Computed values

Cd2SeS in P-4m2 / revPBE+D3(BJ) / volume: 27 Å^3/atom
chalcopyrite silver gallium diselenide, Hg substitutional on Ga (Hg(Ga)), 1-in-8 replacement / DFT-PBEsol / a: 5.894 Å / unit cell dimension c: 11.34 Å / mean distance between the dopant and its 4 nearest neighbours: 2.625 Å / change in cell volume per atom: 1.319 %
Zr2Nb3SiCN3 in Cm, neutral Nb vacancy (5-fold site), 30-atom cell, from the pure elements / DFT (r2SCAN) / formation energy E_f: 1.2 eV
Ge3Si5 in R3m, neutral Si antisite on the Ge site (Si(Ge)) (site 3 of 3), in the silicon-rich limit, using a cell of 32 atoms / DFT-PBEsol (remark: doubtful: it includes the strain energy of another functional's geometry) / formation energy E_f: 0.1 eV
zinc(II) chloride (ZnCl2) in Pna21 / DFT-PBEsol / volume: 25 Å^3/atom [expt.: ZnCl2 (P21/c): volume 25.33 Å³/atom (diffraction)]
CoNiSi4 in R-3m / DFT (r2SCAN) / D(E) averaged from about 0.4 eV below to about 0.4 eV above E_F: 0.168 states/eV per atom
SiGe in Cm, neutral Ge vacancy (site 2 of 3), 32-atom cell / DFT-PBEsol / average nearest-neighbor outward relaxation at the defect site: -0.215 Å / displacement d_max of the most displaced host atom: 0.360 Å
GeSiP2 in Cm, 2D sheet, 2 monolayers / PET-OMat-S+D3(BJ) (machine-learned potential) / energy of cleavage: 0.3 J/m2
HfZrC2 in R-3m, (10-10) slab, film thickness 3.8 Å / DFT-PBEsol / valence band maximum below the vacuum level: 3.6 eV
WMo2S3Se3 in Cm, sheet, 1 layer / PBE+D3(BJ) (remark: doubtful) / valence band maximum below the vacuum level: 5.2 eV
Ge4S2SeTe in Cm / PET-OMat-S (machine-learned potential) (remark: doubtful: it relaxed to a cell whose proportions differ from the given one's by over 8%) / volume: 24 Å^3/atom
CsHgF3 in P4/mmm, neutral Hg vacancy (V(Hg)), (001)-oriented, in-plane biaxial strain of -1.2%, supercell size 30 atoms / DFT-PBE (remark: doubtful) / total spin moment per cell: 0.437 Bohr magnetons / maximum local spin moment: 0.041 Bohr magnetons
ZnTiO3 in C2/m / DFT-PBE / volume: 12 Å^3/atom
Pb2SnSe3 in I4/mmm, (100) slab, film thickness 8.6 Å / r²SCAN+rVV10 (remark: doubtful: it includes the strain energy of another functional's geometry) / surface energy σ: 0.4 J/m2
MgZn5O6 in C2, (100) slab, film thickness 14.5 Å / DFT-PBEsol / calculated minimum direct band gap: 1.261 eV
InGaAlAs3 in P3m1, neutral As vacancy (V(As)) (next to 3 Al and 1 In), 24 atoms per supercell, pure elements as reference / RPBE+D3 (remark: doubtful: it includes the strain energy of another functional's geometry) / formation energy E_f: 3.1 eV
B8P3N5 in Cm / SevenNet-l3i5 (machine-learned potential) (remark: doubtful: it relaxed to a cell whose proportions differ from the given one's by over 8%) / Hill shear modulus: 130.7 GPa / Hill-averaged Young's modulus: 326.1 GPa / maximum zone-centre vibrational frequency of the computational cell: 1027 cm⁻¹ / mixing energy relative to BN and BP in the P63mc structure: 452.5 meV atom⁻¹ / Poisson's ratio ν_H in the Hill approximation: 0.247 / empirically predicted hardness H_V: 19.73 GPa
indium monoarsenide (InAs), (110)-cut slab, around 9 angstroms thick, outermost arsenic swapped out for antimony / PBE0@PBE / calculated band-gap energy: 1.9 eV
VTaNbC3 in P3m1, Ti substitutional on Nb (Ti(Nb)), 1-in-4 replacement / DFT-PBEsol (remark: doubtful: the cells may differ in a second way, such as a distortion that only some of them made, so their differences needn't come from the stated change) / substitution energy: -0.9 eV
AlGaP2 in P3m1, (11-20) slab, film thickness 3.9 Å / DFT-PBE / surface energy σ: 0.6 J/m2
B20 PtAl / DFT-PBE (remark: doubtful) / D(E) averaged from about 0.2 eV below to about 0.2 eV above E_F: 0.183 states/eV per atom
rock-salt tin(II) selenide, (001) slab, film thickness 9.1 Å / PET-OMat-S (machine-learned potential) / surface energy σ: 0.2 J/m2
nickel monosilicide (NiSi) in Pmmn, Zn substitutional on Ni (Zn(Ni)), 25% Zn doping, +0.75% biaxial strain in the (001) plane / DFT (r2SCAN) / D(E) averaged from about 0.4 eV below to about 0.4 eV above E_F: 0.351 states/eV per atom
Al2NP in R3m, (11-20) slab, film thickness 8.6 Å / HSE06+D3(BJ) / CBM depth below vacuum: 4.0 eV